1. S2 Se1 Sr3 (P-3m1), on the lattice of Ba3S2Se: MS-B86bl computed band gap 3.1 eV
2. Rh-Pt compound Rh5Pt (P4/mmm), on the lattice of Pd5Pt: HSE06 hybrid DFT (remark: doubtful: it relaxed to a cell whose proportions differ from the given one's by over 8%) computed band gap 0.0 eV
3. titanium tantalum aluminum carbide Ti6TaAlC4 (P-6m2): HSE06 hybrid DFT computed band gap 0.0 eV
4. As1 Ga2 In2 N3 (Cm): r2SCAN meta-GGA computed band gap 0.0 eV
5. ordered CdS0.2Te0.8 (I-4): WC computed band gap 0.5 eV
6. Cs2AuBr (Cmcm): HSE06 hybrid DFT computed band gap 1.2 eV
7. Bi3 P1 S2 (Immm): HSE06 hybrid DFT computed band gap 0.0 eV
8. γ-Ge3N4, +1% uniaxial strain along [001]: r2SCAN meta-GGA computed band gap 2.6 eV
9. potassium copper oxide KCuO (I4/mmm): HSEsol computed band gap 2.8 eV
10. cadmium mercury selenide CdHg6Se7 (R3m): HSE06 hybrid DFT computed band gap 0.0 eV
11. Cd1 Se4 Si1 Tl2 (I-42m), on the lattice of MgTl2SiSe4: r2SCAN meta-GGA computed band gap 1.0 eV
12. yttrium scandium copper silicide YSc3Cu4Si4 (C2/m): DFT (PBEsol) computed band gap 0.0 eV
13. C2GeSi5 (Pmm2): r2SCAN meta-GGA computed band gap 0.0 eV
14. iron selenide Fe2Se3 (R-3c): DFT (PBEsol) computed band gap 0.0 eV
15. gallium niobium oxide GaNbO4 (F-43m), +0.75% uniaxial strain along [110]: LAK computed band gap 5.2 eV
16. Ti-Co compound Ti2Co (I4/mmm), at 8 GPa: HSE06 hybrid DFT computed band gap 0.0 eV; vs experimental value: Ti2Co (Fd-3m) at ambient pressure: band gap 0 eV (a metal, no gap)
17. Cd1 S1 Se1 Zn1 (P3m1), -2.4% biaxial strain in the (0001) plane, other dimensions held: DFT-LDA computed band gap 1.1 eV; vs experimental value: Cd0.5Zn0.5S0.5Se0.5 (wurtzite, P63mc): band gap 2.43 eV (film, 300 K, optical transmission)
18. Hf3N4 (Fd-3m): evGW@r2SCAN computed band gap 1.7 eV; vs experimental value: Hf3N4 (cubic Th3P4 type, I-43d): band gap 1.8 eV (nearly direct; spectroscopy combined with theory, soft X-ray spectroscopy)
19. yttrium ruthenium rhodium arsenide YRuRhAs2 (I-4m2): HSE06 hybrid DFT computed band gap 0.0 eV
20. Ti-Rh compound Ti2Rh (I4/mmm): DFT (PBEsol) computed band gap 0.0 eV; vs experimental value: Ti2Rh (phase not stated): band gap 0 eV (a metal, no gap)
21. K3TlBr4 (Pm-3m): SCAN computed band gap 3.3 eV
22. Mg-Ir-Cu compound MgIrCu2 (P4/mmm): HISS computed band gap 0.0 eV
23. Cl5 Fr2 O1 W1 (I4mm), +3% biaxial strain in the (001) plane: HSE06 hybrid DFT computed band gap 0.0 eV
24. Mg6HfO8 (Fm-3m): r2SCAN+D3(BJ) computed band gap 5.4 eV